{"compound": "WMoS2Se2", "space_group": "Cm", "system": "sheet, 1 layer", "method": "PBE0@PBE", "computed bandgap [eV]": 2.7, "experiment": "WMoS2Se2 (alloy, P63/mmc): optical gap = 1.74 eV (nanostructure, UV-Vis absorbance)"}
{"compound": "Sn₄Ge₇Si", "space_group": "#156", "system": "Sn_Ge× (site 1 of 7), 36-atom supercell", "method": "DFT-LDA", "average outward displacement of the defect's nearest neighbors [Å]": 0.130, "max. displacement of host atoms [Å]": 0.145}
{"compound": "ordered Sn₀.₂₅Si₀.₂₅Ge₀.₅O₂", "space_group": "#10", "method": "DFT (PBE)", "mean separation ⟨d⟩ between silicon and its 6 closest neighbors [Å]": 1.844, "mean separation ⟨d⟩ between germanium and its 6 closest neighbors [Å]": 1.923}
{"compound": "Zn₅MgTe₆", "space_group": "#1", "system": "V_Te× (site 6 of 6), 24-atom supercell", "method": "HSE06@PBE", "computed largest eigenvalue gap in the neighborhood of the Fermi level [eV]": 1.787, "computed occupied-unoccupied gap [eV]": 1.787}
{"compound": "SnMg₁₄Li", "space_group": "#38", "system": "V_Mg× (site 6 of 7), 32-atom simulation cell, with respect to the elemental phases", "method": "r2SCAN meta-GGA", "defect formation energy [eV]": 0.7}
{"compound": "PbSbO2Cl", "space_group": "Cmcm", "system": "(100) surface, 5.7 Å film", "method": "HSE06 hybrid DFT", "ionisation energy [eV]": 6.9}
{"compound": "Sn₃S₂Te₄", "system": "2D slab", "method": "SCAN", "remark": "doubtful", "workfunction [eV]": 5.2}
{"compound": "AgW₃", "space_group": "#65", "method": "r²SCAN+rVV10", "density of states N(E) averaged over approximately EF ± 0.2 eV [states/eV per atom]": 0.574, "⟨vF⟩ [10⁵ m/s]": 5.563}